Formula & Symmetry & Case & Theory & Remark & Result & observed \\
\hline
Ge2 Sb1 Te5 V1 & P3m1, no. 156 & (0001) in-plane biaxial strain of +1.6% & revPBE & - & DOS within ~0.2 eV of E_F 0.434 states/eV per atom; near-E_F spin polarization 88.22 %; maximum spin magnetic moment on a single atom 2.185 Bohr magnetons & - \\
W4S3Se5 & P3m1 & +2% biaxial strain in the (0001) plane & GFN1-xTB (tight binding) & - & harmonic mean of the directional hole effective masses 0.679 m₀; E_strained − E_unstrained 9.355 meV/atom; mean biaxial stress (tension positive) 4.015 GPa & - \\
Cs2SnGeBr6 & P4/mmm & - & PET-MAD-S 1.6 (machine-learned potential) & - & lowest ω_opt(Γ) (< 0 if imaginary) -116.1 cm^-1 & - \\
Al2 Co1 Cu1 & P-6m2, no. 187 & - & PET-OMat-S (machine-learned potential) & - & heat of formation -0.25 eV/atom & - \\
SnGeO4 & Pmn21 & +1% biaxial strain in the (010) plane & rigid-ion Morse (force field) & - & mean atomic volume 10.8 Å³ per atom & - \\
cubic SrTiO3 & Pm-3m, no. 221 & initial space group: Pm-3m & LDA & - & structural energy difference relative to the P4mm form 0.00 meV/atom & - \\
ordered WVGe1.5Si2.5 & Pm, no. 6 & - & PBEsol & - & avg. NN distance at the V site (10 neighbors) 2.595 angstrom & - \\
K1 Nd1 Te2 & R-3m, no. 166 & - & HSE06 & - & maximum spin magnetic moment on a single atom 2.878 Bohr magnetons & - \\
Ga2SeS & - & sheet & PBE+D3 & doubtful & E_vac − E_VBM 5.79 eV & - \\
NaVO2 & C2/m & -1% biaxial strain in the (001) plane & PBEsol & - & distance from oxygen to the furthest atom in its first coordination sphere 2.043 angstrom; relative change in the (001) interplanar spacing 0.601 % & - \\
wurtzite BP & P6_3mc, no. 186 & 7.5 GPa & WC & - & lowest ω_opt(Γ) (< 0 if imaginary) 203.3 cm^-1 & - \\
MnTiO3-II & - & - & SCAN & - & maximum spin magnetic moment on a single atom 4.417 Bohr magnetons & ordered moment 3.9 μB (for Mn, at 2 K, by neutron diffraction) \\
KNaCl2 & P-3m1 & -0.75% biaxial strain in the (0001) plane & PBE0 & - & calculated band gap E_g 7.01 eV & - \\
pyrite-type RuS2 & - & (001) in-plane biaxial strain of -0.75% & HSE06@PBE & - & calculated band gap E_g 1.67 eV & unstrained RuS2 (Pa-3): band gap 1.4 eV \\
γ-GaSe & R3m & - & r2SCAN+D4 & - & mean atomic volume 24.6 Å³ per atom & GaSe (P63/mmc): volume 24.24 Å³/atom (diffraction) \\
SnPbGe2 & Pmm2 & +1.6% uniaxial strain along [001], other dimensions held & PBE & - & DOS within ~0.2 eV of E_F 0.215 states/eV per atom; E_strained − E_unstrained 1.277 meV/atom; stress along the uniaxial loading direction (positive for tension) 0.927 GPa & - \\
Sr2HfSnO6 & P4/m & - & PBEsol & - & stiffness matrix element C13 100.1 GPa; stiffness matrix element C33 340.9 GPa; stiffness matrix element C44 93.17 GPa; ν_H 0.250; longitudinal acoustic velocity (polycrystalline average) 6.407 km/s; transverse sound velocity v_t of the polycrystalline aggregate 3.698 km/s & - \\
SnZrO3 & R3m & -1% biaxial strain in the (0001) plane & r2SCAN & - & static relative permittivity 22.4 & - \\
CaFeSi2O6 & C2/c & spins ferromagnetic & r2SCAN & - & net magnetic moment μ 0.40 μB/atom & - \\
Ce1 P12 Ru4 & Im-3, no. 204 & 4 GPa & LDA & - & mean atomic volume 14.6 Å³ per atom & - \\
Al4 N1 Sb3 & Amm2, no. 38 & - & LDA & doubtful: the result may have an error that comes from the set-up or the analysis & Al-site bond distance averaged over the first neighbor shell 2.303 angstrom & - \\
Ba2 O6 Sc1 Ta1 & Pmm2, no. 25 & ε_[100] = +3%, uniaxial & rSCAN & doubtful & electron effective mass 0.54 m₀ & - \\
Y2ScAlO6 & P4/mmm & at 10 GPa & PBEsol & - & mean atomic volume 10.7 Å³ per atom & - \\
Si1 Ti1 & Fm-3m, no. 225 & - & LDA & - & DOS within ~0.2 eV of E_F 0.298 states/eV per atom; average electron speed at the Fermi level 3.591 10⁵ m/s; structural energy difference relative to the Pnma form 358.6 meV/atom & - \\